C10H2Cl2O2S2 (P21/c): calculated and measured properties

Volume: calculated: rVV10 13.76 Å³/atom; PET-OMat-S+D3(BJ) (machine-learned potential) 13.81 Å³/atom; r²SCAN+D3(BJ) 13.92 Å³/atom | expt.: 14.55 Å³/atom (100 K, diffraction)